Simulation summary

1. FeMnPdNi [Pmmm], -1% uniaxial strain along [010]: PET-OMat-S (machine-learned potential) volume 12.9 Å³/atom
2. rock-salt ScN [Fm-3m, no. 225]: DFT (PBE) volume 11.5 Å³/atom [experiment: volume 10.94 Å³/atom (diffraction)]
3. hexagonal In [P6/mmm, no. 191]: PET-OMAD-S (machine-learned potential) volume 26.2 Å³/atom [experiment: In (I4/mmm): volume 25.49 Å³/atom (diffraction)]
4. orthorhombic AlBN2 [Pmn2_1, no. 31]: DFT (PBEsol) volume 8.0 Å³/atom
5. GaAl2Sb3 [I-4m2], -0.5% uniaxial strain along [001]: MACE-MPA-0 (machine-learned potential) volume 29.8 Å³/atom
6. tetradymite-type Sb2SeTe2 [R-3m], -1.6% biaxial strain in the (0001) plane: PET-OMAD-S+D3(BJ) (machine-learned potential) volume 27.7 Å³/atom [experiment: unstrained Sb2SeTe2 (R-3m): volume 30.32 Å³/atom (302 K, diffraction)]
7. 4H-SiC [P6_3mc, no. 186], -1% biaxial strain in the (11-20) plane: DFT (PBE) volume 10.4 Å³/atom [experiment: unstrained SiC (24-layer polytype, R3m): volume 10.37 Å³/atom (diffraction)]
8. trigonal ordered WS1.75Se0.25 [P3m1, no. 156], +0.8% biaxial strain in the (0001) plane: r2SCAN+rVV10 volume 18.6 Å³/atom
9. tetragonal Zr2PbSrO6 [P4/mmm, no. 123]: DFT (r2SCAN) volume 14.4 Å³/atom
10. orthorhombic Sn8AuPd [C222, no. 21]: DFT (PBEsol) volume 24.2 Å³/atom
11. hexagonal delafossite ScCuO2: rev-vdW-DF2 volume 12.9 Å³/atom [experiment: volume 12.74 Å³/atom (290 K, diffraction)]
12. monoclinic Cu2Pd5 [C2/m, no. 12]: MEAM (force field) volume 13.7 Å³/atom
13. rhombohedral Al2ZnP2I2 [R3m, no. 160]: DFT-LDA volume 25.5 Å³/atom
14. rhombohedral Al2S3 [R-3c, no. 167], +1.5% biaxial strain in the (0001) plane: PET-MAD-S 1.6 (machine-learned potential) volume 17.6 Å³/atom
15. monoclinic ordered Mg0.5Cd0.5SnSe2 [P2/m, no. 10]: rev-vdW-DF2 volume 24.8 Å³/atom
16. trigonal PbGe7 [P3m1, no. 156], at 4 GPa: GFN1-xTB (tight binding) volume 24.8 Å³/atom
17. monoclinic SnSi2O6 [C2, no. 5], -2.4% biaxial strain in the (010) plane: rigid-ion Morse (force field) (remark: doubtful: it relaxed to a cell whose proportions differ from the given one's by over 8%) volume 14.2 Å³/atom
18. monoclinic Mo2W2Nb [Cm, no. 8]: DFT (r2SCAN) volume 16.2 Å³/atom
19. anatase TiO2 [I4_1/amd, no. 141], -2% biaxial strain in the (110) plane: r2SCAN+rVV10 volume 11.2 Å³/atom [experiment: unstrained TiO2 (I41/amd): volume 11.36 Å³/atom (diffraction)]
20. tetragonal MoCuKN2 [P-4m2, no. 115], -1% uniaxial strain along [100]: vdW-DF2 volume 17.7 Å³/atom
21. hexagonal SnTi2 [P6_3/mmc, no. 194], +1% biaxial strain in the (0001) plane: DFT (PBE) volume 19.0 Å³/atom [experiment: unstrained SnTi2 (P63/mmc): volume 17.81 Å³/atom (diffraction)]
22. ZnTe [F-43m]: revPBE+D3(BJ) volume 27.9 Å³/atom [experiment: volume 28.22 Å³/atom (diffraction)]
23. orthorhombic ZnGeCSe [I2_12_12_1, no. 24], +1.5% biaxial strain in the (100) plane: SevenNet-l3i5 (machine-learned potential) volume 17.8 Å³/atom
24. IrNiSi2 [Pmc21]: DFT (PBE) volume 13.4 Å³/atom